DFT results

formula, symmetry, case, theory, remark, result, experiment
orthorhombic RhNiCu2Al4, "Amm2, no. 38", -, LDA, -, density of states within about 0.4 eV of the Fermi energy 0.314 states/eV per atom, -
cubic ScAgZn2, "F-43m, no. 216", -, PBEsol, -, density of states within about 0.4 eV of the Fermi energy 0.412 states/eV per atom, -
MnPSe4, C2/m, -, r2SCAN+rVV10, -, density of states within about 0.4 eV of the Fermi energy 0.287 states/eV per atom; spin polarisation near the Fermi level 13.51 %; maximum local spin moment 3.122 μ_B, -
cubic iridium dioxide, "Pa-3, no. 205", -, HISS, -, density of states within about 0.4 eV of the Fermi energy 0.525 states/eV per atom, -
hexagonal Y4IrSi7, "P-6m2, no. 187", intermediate defect pair, OFR2, doubtful, density of states within about 0.4 eV of the Fermi energy 0.361 states/eV per atom, -
orthorhombic LaGe5, "Immm, no. 71", "neutral germanium vacancy (V_{Ge}) (10-fold site), supercell of 24 atoms", HSE06, -, density of states within about 0.4 eV of the Fermi energy 0.310 states/eV per atom, -
KMo6S8, R-3, "C substituting for S (3-fold site), 1 in 16", r2SCAN+D3(BJ)-ATM+SOC, -, density of states within about 0.4 eV of the Fermi energy 0.475 states/eV per atom, -
monoclinic TiMoS2Se2, "Pm, no. 6", "neutral titanium-on-molybdenum antisite defect (Ti_{Mo}) (next to 5 S and 1 Se), supercell of 24 atoms", BEEF-vdW, -, density of states within about 0.4 eV of the Fermi energy 0.434 states/eV per atom, -
monoclinic NbWV2O8, "Cm, no. 8", "fluorine-on-oxygen substitution (F_{O}) (site 4 of 8), site fraction 1/24", HSE06, -, density of states within about 0.4 eV of the Fermi energy 0.059 states/eV per atom; spin polarisation near the Fermi level 87.27 %; cell spin magnetic moment 16 μ_B; maximum local spin moment 2.053 μ_B, -
ScTi3, P63/mmc, "Lu substituting for Sc, 1 in 6", PBEsol, -, density of states within about 0.4 eV of the Fermi energy 1.256 states/eV per atom, -
1T-vanadium disulfide, -, "tellurium-on-vanadium substitution (Te_{V}), site fraction 1/9", SCAN+rVV10, -, density of states within about 0.4 eV of the Fermi energy 0.338 states/eV per atom; spin polarisation near the Fermi level 58.89 %; cell spin magnetic moment 8.088 μ_B; maximum local spin moment 1.585 μ_B, -
hexagonal iron germanide, "P6/mmm, no. 191", -, WC, -, density of states within about 0.4 eV of the Fermi energy 0.870 states/eV per atom; spin polarisation near the Fermi level -56.62 %; maximum local spin moment 1.300 μ_B, "ordered moment 1.5 μB (B35-type hexagonal kagome (CoSn type), single crystal, for Fe, neutron scattering)"